First-principles data

Formula & Symmetry & Method & Remark & Result & expt. \\
\hline
TcMnO$_3$ & R$\bar{3}$, #148 & r2SCANh & - & max. atomic moment 4.05 μB; saturation magnetic polarisation J$_s$ 0.42 T; energy of the lowest non-ferromagnetic order relative to the ferromagnetic state -154 meV per magnetic atom & - \\
MnZrP & Pnma, #62 & r²SCAN & the magnetic order is undecided & max. atomic moment 2.49 μB; saturation magnetic polarisation J$_s$ 0.55 T; unsigned degree of spin polarisation at E$_F$ 29 %; energy of the lowest non-ferromagnetic order relative to the ferromagnetic state 3 meV per magnetic atom & saturation moment per atom = 0.6 μB (orthorhombic TiNiSi-type, 2 K, magnetometry) \\
CrScF$_5$ & C2/c, #15 & r2SCAN+U & the magnetic order is undecided & max. atomic moment 3.05 μB; saturation magnetic polarisation J$_s$ 0.45 T; energy of the lowest non-ferromagnetic order relative to the ferromagnetic state 0.0 meV per magnetic atom & - \\
Bi$_2$MnBa$_2$ & Ibam, #72 & r2SCAN+rVV10 & - & max. atomic moment 4.28 μB; saturation magnetic polarisation J$_s$ 0.00 T; energy of the lowest non-ferromagnetic order relative to the ferromagnetic state -107 meV per magnetic atom & - \\
GaGd$_3$N & Pm$\bar{3}$m, #221 & r²SCAN & - & max. atomic moment 7.00 μB; saturation magnetic polarisation J$_s$ 2.30 T; unsigned degree of spin polarisation at E$_F$ 42 %; energy of the lowest non-ferromagnetic order relative to the ferromagnetic state 12 meV per magnetic atom & - \\
RhCoMnSb & F$\bar{4}$3m, #216 & r²SCAN & - & max. atomic moment 3.88 μB; saturation magnetic polarisation J$_s$ 1.19 T; unsigned degree of spin polarisation at E$_F$ 100 %; energy of the lowest non-ferromagnetic order relative to the ferromagnetic state 129 meV per magnetic atom & RhCoMnSb (alloy, F-43m): saturation moment per atom = 1.375 μB (5 K, SQUID magnetometry) \\
CrPdLiF$_6$ & P4$_2$nm, #102 & r2SCAN+U & - & max. atomic moment 2.39 μB; saturation magnetic polarisation J$_s$ 0.11 T; energy of the lowest non-ferromagnetic order relative to the ferromagnetic state -29.6 meV per magnetic atom & - \\
CsTcBr3 & Pm-3m & r2SCAN+rVV10 & - & max. atomic moment 3.62 μB; saturation magnetic polarisation J$_s$ 0.00 T; energy of the lowest non-ferromagnetic order relative to the ferromagnetic state -307 meV per magnetic atom & - \\
ferric niobate (FeNbO$_4$) & I4$_1$md, #109 & r2SCAN+U & - & max. atomic moment 4.00 μB; saturation magnetic polarisation J$_s$ 0.00 T; energy of the lowest non-ferromagnetic order relative to the ferromagnetic state -79.3 meV per magnetic atom & - \\
Fe$_4$Ba$_4$O$_9$ & Pmmm, #47 & r2SCAN+U & the magnetic order is undecided & max. atomic moment 3.95 μB; saturation magnetic polarisation J$_s$ 0.00 T; unsigned degree of spin polarisation at E$_F$ 94 %; energy of the lowest non-ferromagnetic order relative to the ferromagnetic state -42 meV per magnetic atom & - \\
CoZnGeS$_4$ & I$\bar{4}$2m, #121 & r²SCAN & - & max. atomic moment 2.22 μB; saturation magnetic polarisation J$_s$ 0.00 T; energy of the lowest non-ferromagnetic order relative to the ferromagnetic state -120 meV per magnetic atom & - \\
GaNiPt$_2$ & I4/mmm, #139 & r²SCAN & - & max. atomic moment 0.87 μB; saturation magnetic polarisation J$_s$ 0.00 T; unsigned degree of spin polarisation at E$_F$ 0.0 %; energy of the lowest non-ferromagnetic order relative to the ferromagnetic state -25 meV per magnetic atom & - \\